Calculated properties

Cu$_{3}$SbSe$_{4}$ (space group I$\bar{4}$2m) by MACE-MPA-0 (machine-learned potential) -> mean atomic volume 23.6 Å^3/atom; vs observed: volume 22.59 Å³/atom (diffraction)
SnSi$_{3}$Ge$_{4}$ (space group P$\bar{4}$3m) by PBE -> mean atomic volume 23.8 Å^3/atom
alpha-cristobalite germanium dioxide (space group P4$_{1}$2$_{1}$2) by LAK -> mean atomic volume 14.8 Å^3/atom; vs observed: GeO2 (P42/mnm): volume 9.23 Å³/atom (diffraction)
Pb3SSeTe (space group #156) by LDA -> mean atomic volume 28.0 Å^3/atom